Simulation summary

crystal  symmetry  case  functional  remark  calculated smallest direct gap [eV]  expt.
Cd<sub>3</sub>Zn<sub>3</sub>TeS<sub>2</sub>Se<sub>3</sub> (10-10) surface  P31m  12.6 Å thin film  PBE  -  1.520  -
alpha-MgCl<sub>2</sub>  R-3m  -  HSE06@PBE  -  6.933  band gap = 9.2 eV
ordered Zr<sub>0.5</sub>Ti<sub>0.5</sub>S<sub>2</sub> (010) surface  P2<sub>1</sub>/m  3.7 Å thin film  HSE06  -  2.441  -
ReSTe  F-43m  -  PBEsol  doubtful: the gap is so narrow that the bands may be crossed or inverted  0.679  -
CaAlAs (11-20) surface  P3m1  9.9 Å thin film  LDA  -  0.614  -
tetragonal ZrO<sub>2</sub> (100) surface  -  5.4 Å thin film  PBE0@PBE  -  5.281  ZrO2 (tetragonal, P42/nmc): smallest direct gap = 5.87 eV (film, nanostructure, 5 nm layers in Al2O3 nanolaminate, Al2O3 absorption subtracted, optical transmission and reflection)
YN  -  (001) slab, roughly 15 angstroms thick  LDA  doubtful: the gap is so narrow that the bands may be crossed or inverted  0.072  -
LaSi<sub>2</sub>TaO<sub>8</sub>  I-4m2  -  PBE  -  3.099  -
SiO2  -  (001) film, about 9 Å thick  HSE06@PBE  -  5.696  -
ZrGeO<sub>4</sub>  -  (001) slab, approximately 11 Å thick, with Se on the outermost O sites  PBEsol  -  0.708  -
sinoite (Si<sub>2</sub>N<sub>2</sub>O)  -  (010) face, 5.5 Å thin film  PBE  -  2.767  -
BiSbTe<sub>3</sub>  R3m  isolated sheet, number of layers: 1  LDA  -  1.033  -
Ge<sub>2</sub>Si (100) surface  C2/m  d<sub>slab</sub> = 11.9 Å, hydrogen termination  LDA  -  1.001  -
ordered In<sub>0.5</sub>Ga<sub>0.5</sub>N (010) surface  Cm  6.7 Å thin film  HSE06@PBE  -  1.848  In0.5Ga0.5N (alloy, wurtzite, P63mc): band gap = 1.75 eV (film, 295 K, optical absorption)
PbCdSSe  R3m  (11-20) surface, 10.6 Å film  rev-vdW-DF2  -  1.802  -
Cs2TeCl6  Fm-3m  (111) surface, 11.6 Å film  HSE06@PBE  -  3.442  -
ordered AlP<sub>0.75</sub>As<sub>0.25</sub> (010) surface  Cm  5.9 Å thin film  PW91  -  0.406  -
NaYAsBr  R3m  (11-20) surface, 16.5 Å film  HSE06@PBE  -  2.375  -
3R-MoS<sub>2</sub>  R3m  isolated sheet, number of layers: 1  r2SCAN  -  1.902  -
Ta2O5  Cmmm  (010) surface, 13.1 Å film  r2SCAN  -  2.323  bulk Ta2O5 (Amm2): band gap = 4.0 eV (powder, diffuse reflectance)
ordered Hf<sub>0.5</sub>Zr<sub>0.5</sub>S<sub>2</sub>  P2/m  isolated sheet, thickness of 3 layers  HSE06@PBE  -  1.963  -
Al<sub>2</sub>O<sub>3</sub>  -  (0001) slab, approximately 9 Å thick, with Sc on the outermost Al sites  SCAN  -  2.378  -
Bi3SbTe6  Pm  sheet, 2 layers  PBE+D3(BJ)  -  0.525  -
Sn2AsBr  Pmn21  -  LDA  -  0.698  -
tiemannite (HgSe)  -  (110) face, 6.7 Å thin film  PBE  -  0.657  bulk HgSe (F-43m): band gap = 0.0 eV (zero-gap material)
aragonite-type PbCO<sub>3</sub> (010) surface  -  7.9 Å thin film  PBE  -  3.555  bulk PbCO3 (Pnma): band gap = 4.4 eV
GaVC2  P63mc  -  revPBE  -  0.826  -
ordered Ge<sub>0.5</sub>Si<sub>0.5</sub>O<sub>2</sub> (100) surface  P2<sub>1</sub>  8.8 Å thin film  HSE06@PBE  -  6.030  -
Sb<sub>2</sub>S<sub>3</sub>  R-3m  -  HSE06@PBE  -  0.557  Sb2S3 (Pnma): smallest direct gap = 1.72 eV (single crystal, direct, optical absorption)
SnPtS<sub>2</sub>Se<sub>2</sub>  Pm  isolated sheet, thickness of 2 layers  HSE06@PBE  -  1.742  -
ordered In<sub>0.5</sub>Ga<sub>0.5</sub>As (11-20) surface  R3m  10.6 Å thin film  PBE  -  0.708  bulk In0.5Ga0.5As (alloy, F-43m): band gap = 0.81 eV
YAgTe<sub>2</sub>  P-42<sub>1</sub>m  -  HSE06@PBE  -  1.645  -